DFT results

r2SCAN-L predicts that hexagonal BaRh3Pb2 (P6/mmm, No. 191) has a theoretical band gap of 0.00 eV.
OFR2 gives tetragonal TaHf7 (I4/mmm, No. 139) a theoretical band gap of 0.00 eV.
GW (G0W0 from r2SCAN) predicts that trigonal Ca3Y2MoO9 (P-3m1, No. 164) has a theoretical band gap of 3.65 eV.
LDA predicts that tetragonal VAu5As (P4/mmm, No. 123) (remark: not the ground state) has a theoretical band gap of 0.00 eV.
AK13 predicts that tetragonal Ba4Sb2S (I4/mmm, No. 139) has a theoretical band gap of 1.74 eV.
HSE06 gives rhombohedral Ti2Nb2C3 (R-3m, No. 166) a theoretical band gap of 0.00 eV.
r2SCAN predicts that monoclinic Rb2PdSSe (C2/m, No. 12) (C2/m order with 50% unlike pairs) has a theoretical band gap of 1.20 eV.
PBEsol gives orthorhombic TiTa3B4 (Pmm2, No. 25) (-2.4% uniaxial strain along [001]) a theoretical band gap of 0.00 eV.
HSE06 gives rhombohedral CdSiO3 (R-3, No. 148) a theoretical band gap of 4.18 eV. In the lab, CdSiO3 (P21/c) shows a band gap of 5.1 eV (powder, 10 K, synchrotron UV-VUV luminescence excitation edge).
HSE06 gives triclinic SiO2 (P1, No. 1) (+1% uniaxial strain along [100]) a theoretical band gap of 7.55 eV. Experimentally, unstrained SiO2 (amorphous, fused silica) has a band gap of 9.0 eV (298 K).
HSE06 predicts that orthorhombic La4Ge2SSe (Cmmm, No. 65) (at 1 GPa) has a theoretical band gap of 0.00 eV.
PBEsol gives MnB2 (P6/mmm) a theoretical band gap of 0.00 eV. Experimentally, MnB2 (P6/mmm) has a band gap of 0 eV (a metal, no gap).
PBEsol predicts that trigonal InGaP2 (P3m1, No. 156) (-4.5% biaxial strain in the (0001) plane, other dimensions held) has a theoretical band gap of 0.76 eV. As measured, unstrained Ga0.5In0.5P (alloy, F-43m) has a band gap of 1.9 eV (298 K, direct, random alloy (disordered Ga/In)).
HSE06 gives tetragonal Pb4PBiS (I4mm, No. 107) (at 1 GPa) (remark: doubtful) a theoretical band gap of 0.38 eV.
SCAN+rVV10 gives orthorhombic CoZn (Pmmn, No. 59) (on the lattice of PdZn) a theoretical band gap of 0.00 eV.
PBEsol gives monoclinic Sr2Ge3Se8 (C2/m, No. 12) (at 1 GPa) a theoretical band gap of 0.00 eV.
HSE06 gives trigonal HfNbS4 (P-3m1, No. 164) (+0.8% uniaxial strain along [1-100]) a theoretical band gap of 0.00 eV.
r2SCAN+rVV10 predicts that monoclinic GeO2 (C2/m, No. 12) has a theoretical band gap of 4.37 eV. Experiment gives GeO2 (rutile, P42/mnm) a band gap of 4.68 eV (10 K, optical absorption).
HISS predicts that CoRu3Ni3 (Imm2) has a theoretical band gap of 0.00 eV.
rev-vdW-DF2 gives monoclinic SnPtS2Te2 (P2/m, No. 10) (remark: doubtful: it relaxed to a cell whose proportions differ from the given one's by over 8%) a theoretical band gap of 0.00 eV.
HISS gives monoclinic TiTa2NbS8 (P2/m, No. 10) (+1.8% shear strain between [100] and [001]) a theoretical band gap of 0.00 eV.
PBEsol predicts that rhombohedral GdNdO2 (R-3m, No. 166) has a theoretical band gap of 0.00 eV.
vdW-DF2 gives Cr2Co2C (R-3m) a theoretical band gap of 0.00 eV.
HISS predicts that ScPt2Ni (I4/mmm) has a theoretical band gap of 0.00 eV.